First-principles data

* AuCrTe₂ (space group #164), +2% biaxial strain parallel to (112̄0), zero out-of-plane strain: DFT-PBE average DOS within approximately ±0.2 eV of the Fermi level 0.366 states/eV per atom, Fermi-surface average of v_F 5.056 10⁵ m/s, spin polarization near the Fermi level 31.06 %, maximum atom-resolved spin moment 3.282 μ_B, energy relative to the unstrained structure 8.076 meV atom⁻¹, direction-averaged in-plane stress σ_ip (positive for tension) 2.614 GPa
* V₂STe₂ (space group #187), ferromagnetic: DFT-PBEsol unit-cell edge length a 3.760 Å, c 8.696 Å, mass per unit volume 6.069 g/cc, average distance from each atom to its closest neighbor 2.489 Å
* Cd5ZnO6 (space group Amm2): DFT-PBE average DOS within approximately ±0.4 eV of the Fermi level 0.032 states/eV per atom
* WC-type tantalum arsenide: optB88-vdW calculated VBM–CBM gap 0.00 eV
* ScBN₂ (space group #156): MACE-MPA-0 (machine-learned potential) V/N 10.0 Å3/atom
* δ-tungsten mononitride (space group #187), (0001)-plane biaxial strain: -0.8%: DFT-PBEsol unit-cell edge length a 2.820 Å, c 2.901 Å, mass per unit volume 16.44 g/cc, average distance from each atom to its closest neighbor 2.181 Å, shortest center-to-vertex distance in the W coordination polyhedron 2.181 Å, longest W bond length in the first coordination shell 2.181 Å [experiment: unstrained WN (P-6m2): a = 2.89, c = 2.83 Å (diffraction); unstrained WN (hexagonal, P-6m2): density 15940 kg/m³]
* PdAuSn8 (space group C222), +1.6% uniaxial strain along [010]: DFT-PBEsol applied uniaxial stress (σ > 0 for tension) 0.540 GPa
* NbMoO₄, two-dimensional structure, biaxial strain ε_∥ = +3.6%: DFT (LDA) (remark: doubtful) average DOS within approximately ±0.2 eV of the Fermi level 0.297 states/eV per atom